Calculated properties

[DFT-PBEsol] MnCo in P-6m2, (11-20) surface, 6.1 Å film (remark: doubtful): density of states within about 0.2 eV of the Fermi level = 1.435 states/eV per atom, spin polarisation near the Fermi level = -7.75 %, largest spin moment on one atom = 3.230 μB
[DFT-PBEsol] Cu2InGaO4 in P-3m1, no. 164: lattice constant a = 3.137 Å, lattice constant c = 11.54 Å
[SCAN] SiSn in P3m1, no. 156, neutral Si monovacancy (site 2 of 3), 24-atom cell: net spin moment of the cell = 0.000 μB, largest spin moment on one atom = 0.000 μB
[HSE06+D3(BJ)] β-mercury(II) sulfide, neutral interstitial S, 32-atom cell: calculated widest gap near the Fermi level = 0.504 eV, calculated gap between filled and empty levels = 0.504 eV, net spin moment of the cell = 0.002 μB, largest spin moment on one atom = 0.000 μB [experiment: HgS (F-43m): optical gap = 0.54 eV (film, absorption edge from transmission and reflection)]